Simulation summary

| Crystal | Space group | System | Theory | Result | measured |
|---|---|---|---|---|---|
| B2NP | P3m1, No. 156 | - | PET-OMAD-S (machine-learned potential) | incompressibility 216 GPa | - |
| Föppl-structure LiO | - | at 3 GPa | PET-MAD-S 1.6+D3(BJ) (machine-learned potential) | orientation-averaged phonon thermal conductivity at 300 K 11.57 W/m-K; lattice thermal conductivity κ_⊥ (normal to c) at 300 K 13.00 W/m-K; κ_L along the c axis at 300 K 8.724 W/m-K; mean κ_lat of the monoisotopic crystal at T = 300 K 11.77 W/m-K | - |
| GaAlN2 | P4/mmm, No. 123 | at 10 GPa | GW (G0W0 from PBEsol) | calculated direct gap E_g,dir 3.998 eV | - |
| K2MgZnF6 | Fm-3m, No. 225 | - | LDA | G_H 46.07 GPa; Hill Young's modulus E_H 118.2 GPa; highest phonon frequency at q = 0 for the cell used in the calculation 551.8 cm-1; mixing energy relative to KZnF3 and KMgF3 in the Pm-3m structure 1.544 meV atom⁻¹; isotropic Poisson ratio (VRH) 0.283; polycrystalline longitudinal elastic wave velocity v_l 6.311 km s⁻¹ | - |
| Al3N2As | I-4m2 | - | PBEsol | average volume per atom 13.7 Å³ per atom | - |
| Al2NP | P-4m2, No. 115 | - | MS2 | density of states within about 0.2 eV of the Fermi energy 0.064 states/eV per atom | - |
| Rh | - | at 20 GPa | LDA | average volume per atom 12.5 Å³ per atom | Rh (Fm-3m) at ambient pressure: volume = 13.75 Å³/atom (diffraction) |
| TaMoCN | P3m1 | - | PBEsol | calculated band-gap energy 0.00 eV | - |